Task: estimate the HSEsol result for a neutral Hf vacancy (VHf) (14-fold site) in Hf-Fe-Au compound Hf₅Fe₂Au in #140 (calculated in a cell of 32 atoms).
Answer: density of states within about 0.4 eV of the Fermi energy 0.605 states/eV per atom

Task: estimate the PBEsol result for the Ru-Co compound RuCo₅ in #164.
Answer: density of states within about 0.4 eV of the Fermi energy 1.043 states/eV per atom, spin polarisation near the Fermi level -32.17 % and maximum site-projected spin moment 1.656 μB

Task: estimate the WC result for L12 Ni₃Fe in #221.
Answer: density of states within about 0.4 eV of the Fermi energy 0.871 states/eV per atom, spin polarisation near the Fermi level -57.72 % and maximum site-projected spin moment 2.840 μB
In the lab, it shows an ordered moment of 2.97 μB (for Fe, neutron diffraction).

Task: estimate the PBEsol result for a Mn-on-Co substitution (MnCo) in Zr-Co-Zn compound ZrCo₂Zn in #225 (1/16 substitution).
Answer: density of states within about 0.4 eV of the Fermi energy 0.584 states/eV per atom, spin polarisation near the Fermi level -16.14 %, M_tot per cell 1.449 μB and maximum site-projected spin moment 1.862 μB

Q: What does r2SCAN+rVV10 give for a neutral Hf vacancy in HfRuSb in F-43m (24-atom cell)?
A: The density of states within about 0.4 eV of the Fermi energy is 0.785 states/eV per atom.

Q: What does HSE06 give for a neutral N vacancy (VN) (site 3 of 3) in B₆N₃P₂As in #156 (calculated in a cell of 48 atoms)?
A: The density of states within about 0.4 eV of the Fermi energy is 0.067 states/eV per atom.

Task: estimate the HSE06 result for Cl substituting for Te (site 1 of 3) in NbW3S5Te3 in P3m1 (1 in 12) (remark: doubtful: the cells may differ in a second way, such as a distortion that only some of them made, so their differences needn't come from the stated change).
Answer: density of states within about 0.4 eV of the Fermi energy 0.211 states/eV per atom

Task: estimate the GAM result for manganese cobalt germanide (Mn₂Co₃Ge) in #164.
Answer: density of states within about 0.4 eV of the Fermi energy 0.747 states/eV per atom, spin polarisation near the Fermi level 10.90 % and maximum site-projected spin moment 3.215 μB

Q: What does rVV10 give for a N-on-S substitution (NS) (site 2 of 3) in tantalum palladium sulfide (Ta₂PdS₆) in #12 (1/18 substitution)?
A: The density of states within about 0.4 eV of the Fermi energy is 0.219 states/eV per atom.

Task: estimate the HSE06 result for yttrium palladium gallium germanide (Y₂Pd₄GaGe₃) in #21.
Answer: density of states within about 0.4 eV of the Fermi energy 0.389 states/eV per atom

Q: What does PBEsol give for an Al-on-Si substitution (AlSi) (3-fold site) in scandium iron silicide (Sc₂FeSi₂) in #12 (1/12 substitution)?
A: The density of states within about 0.4 eV of the Fermi energy is 0.685 states/eV per atom.

Task: estimate the MVS result for Hg substituting for Al in NiAs-type AlAs in P63/mmc (1 in 18).
Answer: density of states within about 0.4 eV of the Fermi energy 0.172 states/eV per atom

Q: What does TM give for a neutral Nb-on-W antisite in Nb4WC2N3 in P-6m2 (40-atom cell)?
A: The density of states within about 0.4 eV of the Fermi energy is 0.340 states/eV per atom.

Task: estimate the PBEsol result for neutral antisite Al on the Ni sublattice (AlNi) (site 2 of 3) in Rh-Co-Ni-Al compound RhCo₂Ni₃Al₆ in #38 (calculated in a cell of 24 atoms).
Answer: density of states within about 0.4 eV of the Fermi energy 0.451 states/eV per atom, spin polarisation near the Fermi level 1.60 %, M_tot per cell 0.523 μB and maximum site-projected spin moment 0.215 μB

Task: estimate the PBEsol result for a neutral Sb vacancy (VSb) in half-Heusler ErPtSb (calculated in a cell of 24 atoms).
Answer: density of states within about 0.4 eV of the Fermi energy 1.854 states/eV per atom, spin polarisation near the Fermi level -85.21 %, M_tot per cell 21.6 μB and maximum site-projected spin moment 2.631 μB

Task: estimate the SG4 result for a neutral Au vacancy (VAu) (site 3 of 4) in Au-Ag-In compound Au₉AgIn₂ in #123 (calculated in a cell of 24 atoms).
Answer: density of states within about 0.4 eV of the Fermi energy 0.319 states/eV per atom

Task: estimate the optB88-vdW result for the Sc-Rh-In compound ScRhIn₅ in #123.
Answer: density of states within about 0.4 eV of the Fermi energy 0.370 states/eV per atom

Q: What does PBEsol give for a neutral Pb vacancy (VPb) in cesium silver lead chloride (Cs₂AgPbCl₆) in #139 (calculated in a cell of 40 atoms)?
A: The density of states within about 0.4 eV of the Fermi energy is 0.194 states/eV per atom.

Q: What does HISS give for a neutral Pt vacancy (VPt) (next to 4 Pt, 7 Zn and 1 Zr) in Zr-Pt-Zn compound ZrPt₆Zn₅ in #12 (calculated in a cell of 36 atoms)?
A: The density of states within about 0.4 eV of the Fermi energy is 0.207 states/eV per atom.

Q: What does LDA give for a Cd-on-Zn substitution (CdZn) (site 1 of 3) in Ca-Zn compound CaZn₁₁ in #141 (1/22 substitution)?
A: The density of states within about 0.4 eV of the Fermi energy is 0.199 states/eV per atom.

Task: estimate the N12 result for a Sr-on-Ta substitution (SrTa) (7-fold site) in tantalum boride (Ta₃B₄) in #71 (1/15 substitution).
Answer: density of states within about 0.4 eV of the Fermi energy 0.241 states/eV per atom

Task: estimate the PBEsol result for a neutral Y vacancy (VY) in Y-Rh-Au compound Y₂Rh₃Au in #166 (calculated in a cell of 24 atoms).
Answer: density of states within about 0.4 eV of the Fermi energy 0.771 states/eV per atom

Q: What does rev-vdW-DF2 give for an As-on-Ge substitution (AsGe) (next to 4 Si) in Sn₃Ge₂Si₇ in #8 (1/6 substitution)?
A: The density of states within about 0.4 eV of the Fermi energy is 0.207 states/eV per atom.

Task: estimate the TM result for 4H hexagonal metallic silver.
Answer: density of states within about 0.4 eV of the Fermi energy 0.284 states/eV per atom